Calculated properties

Calculations on tetragonal NaLiTe (P4/nmm) with r²SCAN+rVV10 yield a mean atomic volume of 24.6 A^3/atom. Measurements on NaLiTe (Pnma) find a volume of 25.07 Å³/atom (diffraction).